Benchmark for C3H6NO5PZn (P21/c)

Volume: calculated: r2SCAN+rVV10 9.67 Å³/atom | expt.: 9.87 Å³/atom (293 K, diffraction)